Computed values

ZnVO<sub>3</sub>(001) (space group P-1, no. 2) (slab thickness = 10.0 Å) was studied in GGA-PBEsol, where its largest atomic spin magnetic moment equals 0.814 μB.
Within PET-MAD-S 1.6+D3(BJ) (machine-learned potential), a freestanding sheet of chromium disulfide (space group R3m, no. 160) (1-layer) is found to have a cleaving energy of 0.39 J/m2.
Within HSE, Co on the Ru site (Co<sub>Ru</sub>) in FeSi-type ruthenium monosilicide (space group P2<sub>1</sub>3, no. 198) (1 out of 16) is found to have a calculated largest E<sub>g</sub> near the Fermi energy of 0.349 eV, a calculated ε(lowest unoccupied) − ε(highest occupied) of 0.000 eV, a net magnetic moment of the simulation cell (spin only) of 1 μB and a largest atomic spin magnetic moment of 1.520 μB. Measurements on undoped RuSi (P213) find a band gap of 0.26 eV (electrical transport).
The (110) surface of Mn4Fe2PtNi3 (space group P4mm) (8.1 Å film) was studied in GGA-PBEsol (remark: doubtful: the cells may be in different spin or electronic states, so their differences needn't come from the stated change), where its work function Φ equals 4.86 eV.
Within vdW-DF3-opt1, Ta<sub>2</sub>Nb<sub>2</sub>Ru(110) (space group I4/mmm, no. 139) (slab thickness = 9.0 Å) (remark: doubtful: it includes the strain energy of another functional's geometry) is found to have a surface energy γ of 2.72 J/m2.
Within HSE, ScNbC<sub>2</sub> (space group P6<sub>3</sub>/mmc, no. 194) is found to have a DOS near E<sub>F</sub> (about ±0.4 eV) of 0.190 states/eV per atom.
The (100) surface of In2AlN3 (space group I-4m2) (8.4 Å film) was studied in GGA-PBEsol, where its calculated VBM–CBM gap equals 0.58 eV.
A neutral vacant Li site (Va<sub>Li</sub>) in lithium gallate (space group I-42d, no. 122) (32 atoms per supercell) was studied in mTASK, where its net magnetic moment of the simulation cell (spin only) equals 1 μB and its largest atomic spin magnetic moment equals 0.233 μB.
Within r2SCAN+D4, a neutral vacant I site (Va<sub>I</sub>) (site 3 of 3) in Rb<sub>4</sub>KI<sub>5</sub> (space group Immm, no. 71) (30 atoms per supercell) is found to have a net magnetic moment of the simulation cell (spin only) of 1 μB and a largest atomic spin magnetic moment of 0.025 μB.
Br substituting for F (3-fold site) in BaZrF6 (space group Cmme) (1 in 24) was studied in GGA-PBEsol (remark: doubtful: a label or description may not fit the structure that was computed), where its d<sub>avg</sub> (doped site to nearest atom) equals 2.793 Å.
Within r²SCAN, YPt<sub>2</sub>Cu<sub>2</sub> (space group I4/mmm, no. 139) is found to have a DOS near E<sub>F</sub> (about ±0.2 eV) of 0.314 states/eV per atom.
Within BEEF-vdW, P substituting for Se in CaCu2Sb2O4Se2 (space group P-1) (1 in 8) is found to have a DOS near E<sub>F</sub> (about ±0.4 eV) of 0.357 states/eV per atom.